First-principles data

Formula; Symmetry; System; experimental value; Functional; Remark; Result
MnZn6; Cmmm; -; -; DFT-PBEsol; -; "electronic density of states near the Fermi level (within about 0.4 eV) 0.486 states/eV per atom; spin polarisation in the vicinity of the Fermi level -33.08 %; maximum site-projected spin moment 2.751 μ_B"
La2CoIn8; P4/mmm; -; -; r2SCAN+rVV10; -; electronic density of states near the Fermi level (within about 0.4 eV) 0.448 states/eV per atom
BiSb3S3; R-3m; biaxially strained by +2% in the (0001) plane; -; r2SCAN+D3(BJ); -; "electronic density of states near the Fermi level (within about 0.4 eV) 0.095 states/eV per atom; energy relative to the unstrained structure 6.012 meV/atom; average in-plane stress (tensile positive) 1.760 GPa"
Co3RuNi4Si4; P-1; biaxially strained by +2% in the (100) plane; -; r2SCAN+SOC; -; electronic density of states near the Fermi level (within about 0.4 eV) 0.792 states/eV per atom
CaNi2O3; Pmmn; on the lattice of CaCu2O3; -; DFT-r2SCAN; -; "electronic density of states near the Fermi level (within about 0.4 eV) 0.505 states/eV per atom; spin polarisation in the vicinity of the Fermi level -45.12 %; maximum site-projected spin moment 0.682 μ_B"
TaNb2Mo3; P4/mmm; -; -; DFT (LDA); -; electronic density of states near the Fermi level (within about 0.4 eV) 0.709 states/eV per atom
Pd2AlGe; P2_1/c; -; -; DFT-HSE06; -; electronic density of states near the Fermi level (within about 0.4 eV) 0.206 states/eV per atom
Ti5Co2; C2/c; +2% uniaxial strain along [010]; -; DFT-r2SCAN; doubtful: the average over energy may be far from the value at the Fermi level itself, and can even change the other way; electronic density of states near the Fermi level (within about 0.4 eV) 0.901 states/eV per atom
Sb3S3O; P6_3/m; -; -; SG4; doubtful; electronic density of states near the Fermi level (within about 0.4 eV) 0.274 states/eV per atom
PdCu4; P4_2/m; +2.4% equibiaxial strain in (001), other strain components zero; -; DFT-r2SCAN; -; "electronic density of states near the Fermi level (within about 0.4 eV) 0.305 states/eV per atom; energy relative to the unstrained structure 13.20 meV/atom; average in-plane stress (tensile positive) 7.200 GPa"
Ca2RuAg3O6; C2/m; -; -; DFT-PBEsol; -; "electronic density of states near the Fermi level (within about 0.4 eV) 0.261 states/eV per atom; spin polarisation in the vicinity of the Fermi level 35.51 %; maximum site-projected spin moment 1.396 μ_B"
full-Heusler Co2FeSi; -; -; ordered moment 2.6 μB (L2_1 full Heusler, for Fe, 300 K, XMCD at L2); PBEsol+SOC; -; "electronic density of states near the Fermi level (within about 0.4 eV) 1.163 states/eV per atom; maximum site-projected spin moment 2.649 μ_B; largest absolute orbital contribution to an atom's magnetic moment 0.068 μ_B"
Al9Y3N2; P-3m1; -; -; DFT-HSE06; -; electronic density of states near the Fermi level (within about 0.4 eV) 0.361 states/eV per atom
NaLiAgF6; P-31c; -; -; PBEsol+U; doubtful: the average over energy may be far from the value at the Fermi level itself, and can even change the other way; electronic density of states near the Fermi level (within about 0.4 eV) 0.612 states/eV per atom
Pt7Ni5; Pmm2; +2% equibiaxial strain in (010), other strain components zero; -; DFT-r2SCAN; -; "electronic density of states near the Fermi level (within about 0.4 eV) 0.795 states/eV per atom; spin polarisation in the vicinity of the Fermi level -38.00 %; maximum site-projected spin moment 1.109 μ_B; energy relative to the unstrained structure 16.61 meV/atom; average in-plane stress (tensile positive) 9.250 GPa"
MgScRhPt; P4/nmm; -; -; SG4; -; electronic density of states near the Fermi level (within about 0.4 eV) 0.358 states/eV per atom
ZnGd3O; R-3m; -; -; LDA+U+SOC; -; "electronic density of states near the Fermi level (within about 0.4 eV) 0.623 states/eV per atom; maximum site-projected spin moment 6.942 μ_B; largest absolute orbital contribution to an atom's magnetic moment 0.002 μ_B"
Ag3Te6BrCl2; P1; -; -; DFT-PBEsol; -; electronic density of states near the Fermi level (within about 0.4 eV) 0.250 states/eV per atom
Y3ScS4; Pm-3m; -; -; DFT-PBEsol; -; electronic density of states near the Fermi level (within about 0.4 eV) 0.458 states/eV per atom
Sr2Bi2S7; Imma; -; -; DFT-r2SCAN; doubtful; electronic density of states near the Fermi level (within about 0.4 eV) 0.221 states/eV per atom
Mn3Co2PtIr2; Fmm2; -; -; DFT-PBEsol; not the ground state; "electronic density of states near the Fermi level (within about 0.4 eV) 1.116 states/eV per atom; maximum site-projected spin moment 2.595 μ_B"
SrPt2Zn3; C2/m; -; -; vdW-DF-C09; -; electronic density of states near the Fermi level (within about 0.4 eV) 0.354 states/eV per atom
MgSn3C4N8; R-3m; on the lattice of MgZn3C4N8; -; DFT-PBEsol; -; "electronic density of states near the Fermi level (within about 0.4 eV) 0.084 states/eV per atom; elastic constant C11 101.7 GPa; elastic constant C12 165.7 GPa; elastic constant C13 223.0 GPa; elastic constant C33 449.7 GPa; elastic constant C44 -15.17 GPa"
Ag2ZnAlTe4; Ama2; -; -; DFT (LDA); -; electronic density of states near the Fermi level (within about 0.4 eV) 0.340 states/eV per atom
PuB12; Fm-3m; +3% strain along [001], no Poisson relaxation; -; HSE12s; -; "electronic density of states near the Fermi level (within about 0.4 eV) 0.083 states/eV per atom; spin polarisation in the vicinity of the Fermi level 6.37 %; maximum site-projected spin moment 4.508 μ_B"
WZn12; Im-3; -; -; DFT-PBEsol; -; electronic density of states near the Fermi level (within about 0.4 eV) 0.293 states/eV per atom
Nb3Si5C8; P3m1; under 3 GPa pressure; -; optPBE-vdW; -; electronic density of states near the Fermi level (within about 0.4 eV) 0.366 states/eV per atom
Ti6ZnSn; P4/mmm; -2% uniaxial strain along [001]; -; DFT (LDA); -; electronic density of states near the Fermi level (within about 0.4 eV) 1.367 states/eV per atom
ZrMn2Zn3; P4/mmm; biaxially strained by -3% in the (001) plane; -; rVV10+SOC; -; "electronic density of states near the Fermi level (within about 0.4 eV) 0.708 states/eV per atom; maximum site-projected spin moment 3.291 μ_B; largest absolute orbital contribution to an atom's magnetic moment 0.010 μ_B"
Ru2In3Pb; Pmna; -; -; DFT-r2SCAN; -; "electronic density of states near the Fermi level (within about 0.4 eV) 0.548 states/eV per atom; energy relative to the Fmmm ordering 2.581 meV/atom"
Ni2AgS4; P2/m; -; -; DFT-HSE06; -; electronic density of states near the Fermi level (within about 0.4 eV) 0.105 states/eV per atom
V3WTi2C6; P-3m1; -; -; MS1; -; electronic density of states near the Fermi level (within about 0.4 eV) 0.423 states/eV per atom